{"formula": "galena (lead sulphide)", "sg": "Fm-3m", "case": "(110) plane strained biaxially by +1%, remaining dimensions unchanged", "xc": "AM05", "remark": "without LO-TO splitting", "highest zone-center phonon frequency [cm⁻¹]": 71, "lab value": "unstrained PbS (Fm-3m): highest zone-centre phonon = 65 cm⁻¹ (at 300 K)"}
{"formula": "monoclinic Ta2NbTe4", "sg": "Pm", "xc": "r2SCAN", "density of states within about 0.4 eV of the Fermi level [states/eV per atom]": 0.388}
{"formula": "cementite-type Cr3C", "xc": "MS-PBEl", "density of states within about 0.4 eV of the Fermi level [states/eV per atom]": 0.759}
{"formula": "HfW2O8", "sg": "P-3m1", "xc": "rev-vdW-DF2", "elastic constant C11 [GPa]": 108.2, "elastic constant C12 [GPa]": 78.52, "elastic constant C13 [GPa]": 24.16, "elastic constant C33 [GPa]": 16.05, "elastic constant C44 [GPa]": 7.04}
{"formula": "K3NaAg2SbBi", "sg": "Pm", "case": "Pm order with 48% unlike pairs", "xc": "HSE06", "volume [Å³ per atom]": 33.8}
{"formula": "hexagonal Ti4GaSn", "sg": "P-6m2", "case": "(0001) biaxial strain, ε = +1%", "xc": "AM05", "density of states within about 0.2 eV of the Fermi level [states/eV per atom]": 1.080}
{"formula": "cubic Zn2Gd", "sg": "Fd-3m", "xc": "PET-OMat-S (machine-learned potential)", "formation energy [eV per atom]": -0.37}
{"formula": "Ga5Al3P8", "sg": "Amm2", "xc": "PET-OMAD-S (machine-learned potential)", "elastic Debye temperature [K]": 431.7}
{"formula": "B5Al3PSb7", "sg": "Pmm2", "case": "-1.6% uniaxial strain along [100]", "xc": "PBEsol", "calculated band gap [eV]": 0.00}
{"formula": "tetragonal TaRu", "sg": "P4/nmm", "xc": "SCAN+rVV10", "volume [Å³ per atom]": 15.7, "lab value": "TaRu (P4/mmm): volume = 15.79 Å³/atom (diffraction)"}
{"formula": "Mn2IrCo2PtAl2", "sg": "P-4m2", "xc": "LDA", "density of states within about 0.2 eV of the Fermi level [states/eV per atom]": 0.370, "spin polarisation near the Fermi level [%]": 86.01, "largest spin moment on one atom [μB]": 3.224}
{"formula": "MnRhNiIn", "sg": "Pmmm", "xc": "SevenNet-0 (machine-learned potential)", "bulk modulus [GPa]": 143}
{"formula": "tetragonal BaPbTe2", "sg": "P4/mmm", "xc": "HSE06", "remark": "doubtful", "hole mass (harmonic mean over directions) [m_e]": 0.264}
{"formula": "monoclinic Mn6ZnSn", "sg": "Pm", "case": "under 4 GPa", "xc": "HISS", "remark": "doubtful: the cells may be in different spin or electronic states, so their differences needn't come from the stated change", "density of states within about 0.2 eV of the Fermi level [states/eV per atom]": 0.309, "spin polarisation near the Fermi level [%]": 5.01, "largest spin moment on one atom [μB]": 3.997}
{"formula": "monoclinic Pd5AuAgIn5", "sg": "Cm", "case": "(100) biaxial strain, ε = -1%", "xc": "r2SCAN", "lattice constant a [Å]": 9.719, "lattice constant b [Å]": 5.588, "lattice constant c [Å]": 8.979, "density [g/cm³]": 9.609, "mean distance to the nearest neighbour [Å]": 2.742, "shortest distance from Pd to its first shell of neighbours [Å]": 2.710}
{"formula": "cubic tetramanganese nitride", "sg": "Pm-3m", "case": "uniaxially strained by +0.8% along [111]", "xc": "LDA", "volume [Å³ per atom]": 9.7, "lab value": "unstrained Mn4N (Pm-3m): volume = 11.57 Å³/atom (diffraction)"}